V6Mn16Rh7 (Fm-3m) by GGA-PBE => formation energy per atom 0.12 eV/atom
terbium vanadium boride TbV$_{2}$B$_{2}$ (Fddd, orthorhombic) by GGA-PBE => unit cell dimension a 6.682 angstrom, b-axis length 9.313 angstrom, unit-cell parameter c 9.353 angstrom
K$_{3}$As$_{5}$O$_{9}$ (P31m, trigonal) by BLYP => electron effective mass 0.67 m_e
gold copper iodide AuCu$_{2}$I$_{3}$ (P3m1, trigonal), +2.4% uniaxial strain parallel to [11$\bar{2}$0] by PBE+D3(BJ) (remark: doubtful: the differences between the cells may be largely numerical noise or rounding) => electron effective mass 0.11 m_e
cubic Mn$_{3}$Ga (Fm$\bar{3}$m, cubic), antiferromagnetic order between adjacent (110) planes by MS2 (remark: doubtful: it includes the strain energy of another functional's geometry) => energy relative to the FM-initialized state 97.48 meV per Mn atom
GeSb$_{2}$Te$_{4}$ (R$\bar{3}$m, rhombohedral), uniaxially strained by +2% along [1$\bar{1}$00], zero transverse strain by GGA-PBEsol => average nearest-neighbor distance ⟨d$_{NN}$⟩ 2.980 angstrom, minimum first-shell distance around Te 2.952 angstrom, distance from Te to its farthest first-shell neighbor 3.288 angstrom
W2MoN3 (P-6m2), -2% uniaxial strain along [1-100] by GGA-PBEsol => DOS near E$_{F}$ (about ±0.2 eV) 0.529 states/eV per atom, E$_{strained}$ − E$_{unstrained}$ 7.314 meV atom⁻¹, longitudinal stress in uniaxial tension (+) or compression (−) -11.49 GPa
CsCl-type CsBr by HSE06@PBE => calculated minimum direct band gap 5.362 eV; vs lab value: band gap 7.3 eV